DFT results

B2KNbO6 (R-3, No. 148); r2SCAN+D3(BJ)-ATM; lowest optical phonon at the zone centre (negative if imaginary): 120.3 cm⁻¹; mean electronic relative permittivity: 3.452; long-wavelength refractive index (mean over directions): 1.858; birefringence (extraordinary less ordinary index): -0.321
CoNi2Sc3 (P4/mmm, No. 123); SevenNet-0 (machine-learned potential) (remark: without LO-TO splitting); highest zone-center phonon frequency: 210 cm-1
ordered MgAsS2Br0.5Cl0.5 (Cm, No. 8), constrained to the Mg2Sb2S4BrCl lattice; r2SCAN; lowest optical phonon at the zone centre (negative if imaginary): 27.17 cm⁻¹; mean electronic relative permittivity: 6.144; long-wavelength refractive index (mean over directions): 2.479
cubic indium(III) phosphide (F-43m, No. 216); PBEsol; volume: 25.3 Å³/atom; vs observed: volume 25.03 Å³/atom (diffraction)